Calculations on hexagonal Sb2SC (space group P63/mmc) with PBEsol yield a DOS within ~0.2 eV of EF of 0.260 states/eV per atom.
Calculations on tetragonal Hf2SiN4 (space group I-42d) (constrained to the Ge2SiN4 lattice) with PBE yield a me* of 0.37 mₑ.
Calculations on tetragonal Sr2TiSnO6 (space group P4/mmm) (under an applied pressure of 2.5 GPa) with PBEsol yield an average volume per atom of 12 A^3/atom.
With MACE-MPA-0 (machine-learned potential), we obtain for theta-TaN (space group P-6m2) (-1.2% biaxial strain in the (0001) plane) a strain energy of 7.961 meV/atom and an average in-plane stress (tensile positive) of -9.835 GPa.
With PBE, we obtain for CaB2PtO6 (space group R-3) (+1.5% biaxial strain in the (10-10) plane) a length of lattice vector c of 16.46 Å, a ρ of 5.239 g/cm³, an average nearest-neighbor distance of 1.554 Å, a minimum first-shell coordination distance d_min of Ca of 2.398 Å, a longest Ca bond length in the first coordination shell of 2.419 Å and a lattice strain perpendicular to the (10-10) planes of -1.131 %.
With LDA, we obtain for a two-dimensional crystal of InI an EA of 3.1 eV.
Calculations on orthorhombic TiMo2CrB4 (space group Amm2) (ε_biax = +2% in the (100) plane) with r2SCAN yield a net spin moment of 0.2 μB per atom.
Calculations on rhombohedral Fe3Co3S8 (space group R-3m) with WC yield a DOS within ~0.4 eV of EF of 0.832 states/eV per atom, a near-EF spin polarization of -23.89 % and a largest on-site spin moment of 1.345 μ_B.
With GW (G0W0@PBEsol), we obtain for tetragonal SnO2 (space group P42/nmc) a calculated direct band gap of 1.972 eV. Experimentally, SnO2 (tetragonal, P42/mnm) has a band gap of 3.6 eV.
With PBE, we obtain for orthorhombic KBiHf2O6 (space group Amm2) a directionally averaged hole effective mass (harmonic mean) of 1.774 mₑ.
With PBE, we obtain for cubic NaLiSiH6 (space group F-43m) an average volume per atom of 10 A^3/atom.
With GFN1-xTB (tight binding), we obtain for orthorhombic GaB3N2P2 (space group Imm2) an average volume per atom of 14 A^3/atom.
With HSE06@PBE, we obtain for Li3SiC2 (space group Imm2) a calculated direct band gap of 1.989 eV.
Calculations on orthorhombic Cu3Ag3Sn2 (space group Pmm2) (ε_biax = +1% in the (001) plane) with PET-OMAD-S (machine-learned potential) yield a strain energy of 0.636 meV/atom and an average in-plane stress (tensile positive) of 0.798 GPa.
With PBEsol, we obtain for hexagonal AgAuGa2O4 (space group P-6m2) a ρ of 8.836 g/cm³, an average nearest-neighbor distance of 2.017 Å, an a of 2.992 Å, a length of lattice vector c of 12.32 Å and an average Ga-site bond length (6 nearest neighbors) of 1.997 Å.
Calculations on Nb2CN (space group P4/mmm) (-1% biaxial strain in the (001) plane) with r2SCAN yield a calculated band gap of 0.0 eV.
With SCAN, we obtain for cubic SiPb (space group Pm-3m) an average volume per atom of 23 A^3/atom.
Calculations on cubic Li2AuSn (space group F-43m) (under an applied pressure of 3 GPa) with SCAN yield an average volume per atom of 16 A^3/atom. Experimentally, Li2AuSn (F-43m) at ambient pressure has a volume of 16.68 Å³/atom (diffraction).
With PET-OMat-S (machine-learned potential), we obtain for La2O2Se (space group P-3m1) (-1% uniaxial strain along [0001]) a strain energy of 0.686 meV/atom and a tension-positive uniaxial stress of -1.098 GPa.
Calculations on GaAl3N4 (space group Pmm2) with r2SCAN yield a formation energy per atom of -1.3 eV atom⁻¹.
Calculations on orthorhombic MgZn3O4 (space group Pmm2) (ε_[100] = -1.6%, uniaxial) with PBE+U yield an average volume per atom of 11 A^3/atom.
Calculations on Ni5AuZn6 (space group Pmmm) (-0.5% uniaxial strain along [100]) with PBEsol yield a DOS within ~0.4 eV of EF of 0.346 states/eV per atom, a strain energy of 0.148 meV/atom and a tension-positive uniaxial stress of -0.422 GPa.
Calculations on rhombohedral Co3NiSi4 (space group R3) with PBEsol yield a formation energy per atom of -0.7 eV atom⁻¹.
With RPBE, we obtain for rhombohedral Zr4TiN5 (space group R-3m) (remark: doubtful: it includes the strain energy of another functional's geometry) a formation energy per atom of -1.7 eV atom⁻¹.
With HSE06@PBE, we obtain for monoclinic MgHgSe2 (space group Pm) (ε_biax = +0.5% in the (001) plane) a calculated direct band gap of 1.337 eV.
Calculations on hexagonal MgZn (space group P63/mmc) with PBE yield an a of 5.302 Å, a length of lattice vector c of 8.984 Å, a ρ of 4.086 g/cm³, an average nearest-neighbor distance of 2.783 Å, a minimum first-shell coordination distance d_min of Zn of 2.572 Å and a longest Zn bond length in the first coordination shell of 2.744 Å.
With MACE-MPA-0 (machine-learned potential), we obtain for CdZnTe2 (space group R3m) an average volume per atom of 33 A^3/atom.
Calculations on orthorhombic KSrVO4 (space group P212121) with PBE+U yield a net spin moment of 0.0 μB per atom.
Calculations on B1 HgTe (initial space group R-3m) with PBE yield a DOS within ~0.2 eV of EF of 0.609 states/eV per atom, an average vF of 7.538 10⁵ m/s, a VRH shear modulus G of 16.36 GPa, an isotropic Young's modulus in the Voigt–Reuss–Hill (VRH) scheme of 43.95 GPa, a ν_VRH of 0.343 and a longitudinal sound speed in the polycrystalline material of 2.716 km/s. As measured, HgTe (F-43m) has a shear modulus of 14.7 GPa, a Young's modulus of 39.4 GPa (290 K, Hill average from single-crystal stiffnesses), a Poisson's ratio of 0.344 (isotropic average of measured elastic constants) and a longitudinal speed of sound of 2.76 km/s (298 K).
Calculations on hexagonal Mn3Ru3AsP2 (space group P-6) (constrained to the Mn3Ni3AsP2 lattice) with WC yield a calculated band gap of 0.0 eV.
Calculations on Mg3Sb2P4 (space group P-43m) (+2.4% biaxial strain in the (001) plane) with r2SCAN (remark: doubtful) yield a strain energy of 5.576 meV/atom.
Calculations on monoclinic Hf3S2Se2Te2 (space group C2/m) with LDA yield a calculated band gap of 0.0 eV.